Calculated properties

## Gd2S3-type Y₂O₃
r2SCAN meta-GGA results
shear elastic modulus: 74 GPa
Young's modulus E: 193 GPa
expt.: Y2O3 (Ia-3): shear modulus = 65 GPa, Young's modulus = 173 GPa

## ZnGaCN₃ (Cc, #9)
HSE06+D3 results
magnetic moment: 0.00 μ_B/atom